First-principles data

According to G0W0 from r2SCAN (with r2SCAN's spin-orbit coupling added), OsSi2 (space group Cmce) has a calculated minimum direct gap minus fundamental gap from G0W0 with spin-orbit coupling of 0.15 eV.
At the DD-RSH-CAM with spin-orbit coupling level, LiAlTe2 (space group I-42d) shows a calculated DD-RSH-CAM Eg(min. direct) − Eg(fundamental) of 0.00 eV.
At the a search for surface states (r2SCAN) level, Cu2CdSiSe2S2 (space group No. 5) shows a surface band gap (semilocal DFT) of 1.07 eV.
According to r2SCAN, YRu2Ge2 (space group I4/mmm) has an incompressibility of 147 GPa.
According to r2SCAN, against HSE06's band edges, indium replacing magnesium in rock-salt magnesium selenide (space group No. 225) has a donor CTL below the CB minimum of 1.16 eV and a depth ΔE of the deepest defect level from the closer of Ec and Ev of 1.16 eV.
At the r2SCAN+rVV10 level, a (010)-oriented AlSbSe3 surface (space group No. 36) shows an ionisation energy of 5.58 eV.
According to r2SCAN, AgHg2GaS4 (space group I-42m) has a ρ of 6.19 g cm⁻³, a formation energy ΔEcp relative to the most competing phases of 18 meV atom⁻¹ and a cohesive energy Ec of 2.73 eV atom⁻¹.
At the HSE06 with spin-orbit coupling level, Rb2TeCl4 (space group No. 139) shows an Eg,dir − Eg (HSE06+SOC) of 0.11 eV and a decrease in the HSE06 bandgap on including SOC of -0.02 eV.
At the r2SCAN+rVV10 level, SbAsS3 (space group No. 62) shows a net magnetic moment μ of 0.00 Bohr magnetons per atom.
At the RPA, on RPBE's structures level, the (0001) surface of Sr2PdBe (space group R3m) shows a H adsorption energy (RPA) of -0.58 eV.
According to r2SCAN+rVV10, a (111)-oriented Cu2CdSiTeSe3 surface (space group No. 8) has a surface energy per unit area of 0.54 J m⁻².
According to r2SCAN, lead aluminate (PbAl2O4) (space group No. 40) has a cell volume per atom of 14.2 Å³/atom. As measured, it has a volume of 14.14 Å³/atom (diffraction).
At the r2SCAN+rVV10 level, NbSe5 (space group No. 63) shows a net magnetic moment μ of 0.00 Bohr magnetons per atom.
At the r2SCAN level, a dilute O solute in Ti2GaC MAX phase (space group P63/mmc) shows an E_sol(O_C) of -5.57 eV, an E_sol(O_C) at the solubility limit of -0.25 eV and a misfit volume of substitutional oxygen on the carbon sublattice of -3.8 Å^3.
At the r2SCAN level, the (111) surface of Co (space group Fm-3m) shows a meta-GGA (r2SCAN) adsorption energy for *F of -0.827 eV.
At the a fit to the RPA's screening (on r2SCAN's bands) level, PbLa2Te4 (space group I-42d) shows a screening wavenumber of 1.22 Å⁻¹.
According to r2SCAN+rVV10, the (120) surface of BiInO4 (space group P2/c) has a surface energy per unit area of 1.34 J m⁻².
According to r2SCAN+rVV10, Ce3Au6Sn5 (space group No. 59) has a ΔHf of -0.65 eV atom⁻¹.
At the r2SCAN, against HSE06's band edges level, sulfur in an interstitial position in AgCuHgSiSe4 (space group No. 82) shows a donor CTL below the CB minimum of 0.68 eV and a depth ΔE of the deepest defect level from the closer of Ec and Ev of 0.16 eV.
According to r2SCAN, Sr2Ni9Sb (space group No. 65) (remark: the magnetic order is undecided) has a maximum magnetic moment on an individual atom of 0.61 μB, a magnetic polarization J of 0.17 T, a spin polarization ratio at the Fermi energy (absolute value) of 58 % and an energy of the lowest non-ferromagnetic order relative to the ferromagnetic state of 0.0 meV per magnetic atom.
According to HSE06, Ba2MnTe3 (space group No. 62) has a calculated minimum direct band gap of 2.06 eV.
According to r2SCAN+rVV10, Tl2Te5 (space group No. 12) has a cell volume per atom of 35.1 Å³/atom.
At the r2SCAN+rVV10 level, Sr19In8N7 (space group Fm-3m) shows a shear modulus of 27 GPa and a Young's modulus of 66 GPa.
At the r2SCAN+rVV10 level, Pb2UO5 (space group No. 14) shows a cell volume per atom of 16.5 Å³/atom.